Calculated properties

Calculations on PbTe (lead telluride) in Fm-3m (at the lattice parameters of CaTe) with GLLB-SC yield a theoretical smallest valence-to-conduction band gap at the same k-point of 1.052 eV. Experiment gives unstrained PbTe (rocksalt, Fm-3m) a smallest direct gap of 0.32 eV (300 K). With GGA-PBEsol, we obtain for GaAl2P2Sb in P3m1 (uniaxial [0001] strain of +2%) (remark: doubtful: the gap is so narrow that the bands may be crossed or inverted) a theoretical smallest valence-to-conduction band gap at the same k-point of 0.500 eV. Calculations on TiNiGe in F-43m (at the lattice parameters of TiNiSb) with DFT-LDA yield a theoretical smallest valence-to-conduction band gap at the same k-point of 1.277 eV. With HSE06@PBE, we obtain for RbYS2 in R-3m a theoretical smallest valence-to-conduction band gap at the same k-point of 4.059 eV. With DFT-LDA, we obtain for ZnSe (zinc selenide) (biaxial ε∥ = -1%, (111) plane) a theoretical smallest valence-to-conduction band gap at the same k-point of 1.128 eV. In the lab, unstrained ZnSe (zincblende, F-43m) shows a band gap of 2.67 eV. Calculations on HfSiC2 in R3m with GGA-PBEsol yield a theoretical smallest valence-to-conduction band gap at the same k-point of 1.204 eV. Calculations on zinc-blende AlP in F-43m (at 6 GPa) with HSE yield a theoretical smallest valence-to-conduction band gap at the same k-point of 4.627 eV. As measured, AlP (F-43m) at ambient pressure has a smallest direct gap of 3.62 eV (experimental value from Madelung's handbook). Calculations on SrGaGeH in P3m1 (+2% biaxial strain in the (0001) plane) with GGA-PBEsol (remark: doubtful: the gap is so narrow that the bands may be crossed or inverted) yield a theoretical smallest valence-to-conduction band gap at the same k-point of 0.053 eV.